Compound, Space group, Case, Method, Result, measured
KBaSrYTi4O12, P2/c, -, hybrid DFT (HSE06), theoretical least direct gap 6.02 eV; theoretical band gap with spin-orbit coupling 5.92 eV; density 3.83 g/cm³; energy above competing phases 23 meV/atom, -
LiCaCuZrF8, I-4, -, hybrid DFT (HSE06), theoretical least direct gap 3.94 eV; density 3.97 g/cm³, -
RaNiO3, P63/mmc, -, r2SCAN+U, theoretical least direct gap 1.93 eV, -
Yb2Hf3O8, P-1, -, hybrid DFT (HSE06), theoretical least direct gap 1.39 eV; density 9.57 g/cm³; energy above competing phases 62 meV/atom, -
AcNbO4, P21/c, -, hybrid DFT (HSE06), theoretical least direct gap 5.75 eV, -
AgI, C2/c, -, HSE06+D3, theoretical least direct gap 1.77 eV; theoretical band gap with spin-orbit coupling 1.68 eV; density 6.48 g/cm³; energy above competing phases 49 meV/atom, "AgI (phase not stated): band gap = 2.8 eV (direct); AgI (wurtzite, P63mc): band gap = 2.8 eV (300 K); AgI (β): density = 5.67 g/cm³ (β form or βγ mixture at ordinary temperature)"
Ba2Be2ThO6, C2/m, -, hybrid DFT (HSE06), theoretical least direct gap 5.48 eV, -
GeSi, P-3m1, -, hybrid DFT (HSE06), theoretical least direct gap 0.76 eV; theoretical band gap with spin-orbit coupling 0.65 eV, "Si0.5Ge0.5 (alloy, amorphous): optical gap = 1.45 eV (film, hydrogenated a-Si,Ge:H, about 50 at.% Ge, glow discharge, Tauc plot)"
Cu2CdGe3S8, P2, -, hybrid DFT (HSE06), theoretical least direct gap 2.03 eV; theoretical band gap with spin-orbit coupling 2.03 eV, -
Na2CaAl2SiO4(PO4)2, Cc, -, hybrid DFT (HSE06), theoretical least direct gap 6.77 eV, -
K2Zn3Te4, Ibam, -, r2SCAN+rVV10, theoretical least direct gap 2.00 eV, -
La3BiO6, R-3, -, hybrid DFT (HSE06), theoretical least direct gap 3.97 eV, -
Ba3Ti2Nb2O12, R3m, -, hybrid DFT (HSE06), theoretical least direct gap 3.95 eV; density 5.67 g/cm³; energy above competing phases 56 meV/atom, -
SiTe2, I-43m, ISPIN = 1, r2SCAN+rVV10, theoretical least direct gap 1.73 eV, -
TlLaMo2O8, I-4, -, hybrid DFT (HSE06), theoretical least direct gap 3.22 eV; theoretical band gap with spin-orbit coupling 3.03 eV, -
anorpiment (As2S3), -, -, hybrid DFT (HSE06), theoretical least direct gap 2.89 eV, "As2S3 (phase not stated): smallest direct gap = 2.8 eV (single crystal, absorption)"
cubic BaSnO3, Pm-3m, -, hybrid DFT (HSE06), theoretical least direct gap 3.05 eV; theoretical band gap with spin-orbit coupling 2.61 eV; density 7.21 g/cm³; energy above competing phases -27 meV/atom, "smallest direct gap = 3.57 eV (cubic perovskite, single crystal, 300 K, STEM-EELS), band gap = 3.17 eV (cubic perovskite, single crystal, 5 K, optical absorption), density = 7.24 g/cm³ (cubic, 298 K)"
SrAcAlTiO6, P4/nmm, -, hybrid DFT (HSE06), theoretical least direct gap 4.65 eV; theoretical band gap with spin-orbit coupling 4.64 eV; density 6.95 g/cm³; energy above competing phases -4 meV/atom, -
CsCu2TaS4, Ama2, -, hybrid DFT (HSE06), theoretical least direct gap 3.22 eV; theoretical band gap with spin-orbit coupling 3.13 eV, -
Ba4C7, P212121, -, hybrid DFT (HSE06), theoretical least direct gap 1.83 eV, -
KNbO3, P2/c, -, hybrid DFT (HSE06), theoretical least direct gap 5.21 eV, -
tetradymite-type Bi2Te2Se, -, -, hybrid DFT (HSE06), theoretical least direct gap 0.56 eV; theoretical band gap with spin-orbit coupling 0.30 eV, "band gap = 0.3 eV (kawazulite, rhombohedral tetradymite-type, single crystal, 295 K, infrared reflectance with Kramers-Kronig analysis), band gap = 0.3 eV (n-type)"
Cu2ZnSiSe4, P-42m, -, SCAN, theoretical least direct gap 0.66 eV; theoretical band gap with spin-orbit coupling 0.42 eV, "Cu2ZnSiSe4 (wurtz-stannite, Pmn21): smallest direct gap = 2.35 eV (300 K), band gap = 2.2 eV (indirect, E parallel to c, extrapolated to 0 K)"
Hg2NiF6, P-3, -, r2SCAN+U+rVV10, theoretical least direct gap 1.82 eV, -
Ge3SiO8, P-421m, -, hybrid DFT (HSE06), theoretical least direct gap 4.41 eV, -
Ba2BeSb2, Ibam, -, hybrid DFT (HSE06), theoretical least direct gap 1.02 eV; theoretical band gap with spin-orbit coupling 0.71 eV, -
Ca3Ga3Ge2NbO14, P321, -, hybrid DFT (HSE06), theoretical least direct gap 5.29 eV; theoretical band gap with spin-orbit coupling 5.20 eV; density 4.50 g/cm³; energy above competing phases 20 meV/atom, -
K2NiTe2, Immm, -, hybrid DFT (HSE06), theoretical least direct gap 2.24 eV; theoretical band gap with spin-orbit coupling 1.16 eV, -
Sr2ZnUO6, P21/c, -, hybrid DFT (HSE06), theoretical least direct gap 3.66 eV; theoretical band gap with spin-orbit coupling 3.36 eV, -
HfSnSeS2, Pnma, -, hybrid DFT (HSE06), theoretical least direct gap 1.38 eV, -
MgTiO3, Ibca, -, hybrid DFT (HSE06), theoretical least direct gap 4.29 eV, "MgTiO3 (geikielite, R-3): band gap = 3.7 eV"
alpha-quartz SiO2, P3121, -, hybrid DFT (HSE06), theoretical least direct gap 8.08 eV, "SiO2 (P42/mnm): optical gap = 8.75 eV (single crystal, 290 K, optical absorption threshold)"